Computed values

## Ti2Ta2Ga5Sb3 (P2), (011) surface
r2SCAN+rVV10 results
specific surface energy: 1.4 J m-2

## trigonal LiAlP₂S₆ (P3̄1c, no. 163)
HSE06+D3 results
calculated Eg (direct): 3.73 eV
D_calc: 2.58 g/cm^3
E_compound − E_competing phases: -27 meV/atom

## rhombohedral Nb₃As₂Te₂ (R3m, no. 160)
r2SCAN+rVV10 results
net magnetic moment μ: 0.0 Bohr magnetons per atom

## hexagonal V₃AlC₂ (P6₃/mmc, no. 194), (101̄2)-oriented surface
r²SCAN results
vacuum work function: 3.8 eV

## Na2SnGeI3Br3 (P21/m)
a symmetry test for piezoelectricity results
maximum electromechanical coupling coefficient k_t²: 0.0 %
maximum longitudinal piezoelectric strain coefficient: 0.0 pC/N
magnitude of the longitudinal piezoelectric coefficient d33 along c: 0.0 pC/N
piezoelectric coefficient e33 along the direction of its maximum: 0.00 C/m2
largest transverse piezoelectric stress coefficient e31,f of a film clamped in plane: 0.00 C/m2
largest g33 over all crystal orientations: 0.0 mV m/N

## MgSi(BO3)F3 (R3)
r2SCAN+rVV10 results
net magnetic moment μ: 0.0 Bohr magnetons per atom

## W3Al (Fm-3m)
r²SCAN results
Fermi velocity (RMS average): 4.96 10⁵ m/s

## orthorhombic strontium metaborate (SrB₂O₄) (Pccn, no. 56)
r2SCAN0 results
atomic volume: 11 Å³/atom
measured: SrB2O4 (Pbcn): volume 12.26 Å³/atom (293 K, diffraction)

## hexagonal YZnAl (P6₃/mmc, no. 194)
r²SCAN results
ΔHf: -0.5 eV/atom

## cubic CoRuGa₂ (Fm3̄m, no. 225)
r²SCAN results
atomic volume: 13 Å³/atom

## TiRuTe (F-43m)
HSE06 results
calculated Eg: 1.7 eV

## tetragonal HgZn₂BeSe₄ (I4̄, no. 82), carriers: electrons
full matrix elements in PBEsol, on HSE06's bands results
electron mobility calculated with full electron–phonon matrix elements: 620 cm2/V·s

## cubic Li₃YN₂ (Ia3̄, no. 206)
HSE06 results
calculated Eg (direct): 3.32 eV

## tetragonal Hg₂GeTe₄ (I4̄, no. 82)
r2SCAN+rVV10 results
net magnetic moment μ: 0.0 Bohr magnetons per atom

## tetragonal YAu₈Al₄ (I4/mmm, no. 139)
the bands' velocities (r2SCAN, with PBEsol's spin-orbit correction) results
unscreened free-carrier plasma energy (r2SCAN meta-GGA, any SOC correction included): 4.54 eV

## orthorhombic SrLaAl₃O₇ (Cmm2, no. 35), temperature: 600
r²SCAN results
lattice thermal conductivity along the most conductive direction at 600 K (BTE, r2SCAN): 2.23 W/m·K
isotopically pure average lattice thermal conductivity at 600 K (r2SCAN, BTE): 1.91 W/m·K
four-phonon contribution to the total scattering rate of heat-carrying phonons at 600 K (BTE, r2SCAN): 22.0 %
thermal-conductivity-weighted median phonon mean free path at 600 K from r2SCAN BTE calculations: 9.3 nm
lattice thermal conductivity along the a axis at 600 K from the Boltzmann transport equation with r2SCAN: 1.96 W/m·K
phonon thermal conductivity along b at 600 K from r²SCAN Boltzmann transport calculations: 2.23 W/m·K

## tetragonal GeTa₈TeO₂₅ (I4̄, no. 82)
r2SCAN, without spin-orbit coupling, over all directions results
CBM effective mass: 2.17 mₑ

## orthorhombic Ba₂ThTe₄ (Pbam, no. 55), temperature: 900, bands: hse06, carriers: electrons, doping: 19
r2SCAN's bands fitted to HSE06's (with spin-orbit coupling) results
bandgap of the input band structure (HSE06 with SOC): 1.77 eV

## CaLaAg2O4 (P4/mmm)
r²SCAN results
optical transmission window width above the lowest-energy plasmon: 0.77 eV
width of the photon-energy range with indefinite permittivity: 1.53 eV
chroma in the L*a*b* color space: 17
CIELAB L*: 37
a*: 9
b*: -15

## tetragonal Ra₃Sn₂O₅S₂ (I4/mmm, no. 139)
r2SCAN+rVV10, without spin-orbit coupling, over all directions results
CBM effective mass: 0.23 mₑ

## orthorhombic Sb₂TeSe₂ (Pnma, no. 62), temperature: 600, bands: hse06, carriers: electrons, doping: 19
AMSET without the carriers' screening of phonons (r2SCAN's bands fitted to HSE06's, with spin-orbit coupling) results
n-type Seebeck coefficient S (10¹⁹ cm⁻³, 600 K, AMSET): -369 μV/K

## cubic Mn₂TaAl (Fm3̄m, no. 225)
r²SCAN results
D_calc: 9.06 g/cm^3
DOS at the Fermi level: 0.56 per eV per atom

## YAu2Sn (Fm-3m)
Meep, on r2SCAN results
dense-line contrast of the mask: 94.4 %
mask ΔBF between two pitches: 9.0 nm

## RbRaYWO6 (F-43m)
HSE06 results
calculated Eg (direct): 3.94 eV

## orthorhombic LuYCo₄ (Immm, no. 71)
r²SCAN results
largest atomic magnetic moment: 1.63 μ_B
spontaneous magnetization: 0.00 T
Fermi-level spin polarization magnitude: 0.00 %
ferromagnetic stabilization energy relative to the lowest competing magnetic order: -42 meV per magnetic atom

## trigonal Ni₁₁GaGe₄Si₂O₂₄ (P3̄m1, no. 164)
r²SCAN results
remark: the magnetic order is undecided
largest atomic magnetic moment: 1.64 μ_B
spontaneous magnetization: 0.60 T
Fermi-level spin polarization magnitude: 94 %
ferromagnetic stabilization energy relative to the lowest competing magnetic order: 0.0 meV per magnetic atom

## NF3 (Fd-3)
rev-vdW-DF2 results
atomic volume: 18 Å³/atom

## cubic Sc₂TcCu (Fm3̄m, no. 225), spin-orbit: if heavy
r²SCAN results
ρ(300 K) for 8 nm × 8 nm wire (r2SCAN, SOC-corrected where applicable): 23.2 μΩ-cm

## orthorhombic BaZn₂As₂ (Pnma, no. 62), (011)-oriented surface
r2SCAN+rVV10 results
specific surface energy: 0.9 J m-2

## monoclinic Na₄Li₂GeSbS₂ (Pm, no. 6)
vdW-DF3-opt2 results
atomic volume: 22 Å³/atom

## monoclinic YSiHBrF₃ (P2/m, no. 10)
HSE06 results
calculated Eg: 3.3 eV

## cubic TaFeCoBe (F4̄3m, no. 216)
r²SCAN results
D_calc: 11.01 g/cm^3
E_compound − E_competing phases: 141 meV/atom
cohesive energy Ec: 5.39 eV/atom